First-principles data

Q: What does HSE12 give for D019 SnFe$_3$ (P6$_3$/mmc, hexagonal) ([1$\bar{1}$00] axis strained uniaxially by +1%)?
A: The V/N is 15.1 Å^3/atom.
In experiments on unstrained SnFe3 (P63/mmc), the volume is 13.98 Å³/atom (diffraction).

Task: estimate the DFT (PBEsol) result for Ag$_4$AuCu (C2/m, monoclinic).
Answer: V/N 15.9 Å^3/atom

Task: estimate the r²SCAN-L result for Al$_4$W$_2$Nb$_3$Ti$_3$ (I4/mmm, tetragonal).
Answer: V/N 16.4 Å^3/atom

Task: estimate the HSE06 hybrid DFT result for Zr2VB4 (Immm) (-2.4% biaxial strain in the (001) plane).
Answer: DOS within ~0.2 eV of E$_F$ 0.318 states/eV per atom, E(ε) − E(0) 14.30 meV/atom and half-trace of the in-plane stress tensor (compression negative) -9.233 GPa

Task: estimate the DFT (PBEsol) result for Zn$_4$ScCa (Pmmm, orthorhombic) (-2% equibiaxial strain in (001)) (remark: without LO-TO splitting).
Answer: highest Γ-point phonon frequency 251 cm⁻¹

Q: What does HSE06 hybrid DFT give for AlCr$_2$B (P6$_3$/mmc, hexagonal) ([11$\bar{2}$0] axis strained uniaxially by -0.8%) (remark: without LO-TO splitting)?
A: The highest Γ-point phonon frequency is 754 cm⁻¹.

Task: estimate the vdW-DF3-opt2 result for RbCsH$_2$Cl$_4$ (I422, tetragonal).
Answer: lowest zone-center optical phonon frequency (negative if imaginary) 32.97 cm⁻¹

Task: estimate the r²SCAN+SOC result for CuIrWNb (Pmm2, orthorhombic).
Answer: DOS within ~0.2 eV of E$_F$ 0.587 states/eV per atom and average band velocity magnitude at E$_F$ 4.330 10⁵ m/s

Q: What does HSE06 hybrid DFT give for VGe$_2$ (I4/mmm, tetragonal) ([001], [110] shear strain component = +1.8%)?
A: The DOS within ~0.2 eV of E$_F$ is 0.327 states/eV per atom, the average band velocity magnitude at E$_F$ is 6.344 10⁵ m/s, the E(ε) − E(0) is 2.277 meV/atom and the shear stress component is 2.884 GPa.

Task: estimate the rev-vdW-DF2 result for γ-GaSe (R3m).
Answer: calculated E$_{gap}$ 0.65 eV
In the lab, GaSe (R3m) shows a band gap of 2.0 eV.

Task: estimate the MACE-MPA-0 (machine-learned potential) result for Ta2AlCo5 (C222) (+2.4% uniaxial strain along [100]).
Answer: E(ε) − E(0) 4.864 meV/atom and uniaxial stress (+ tensile, − compressive) 5.006 GPa

Task: estimate the HSE06 hybrid DFT result for GaZn$_2$PtBa (I4mm, tetragonal).
Answer: V/N 22.0 Å^3/atom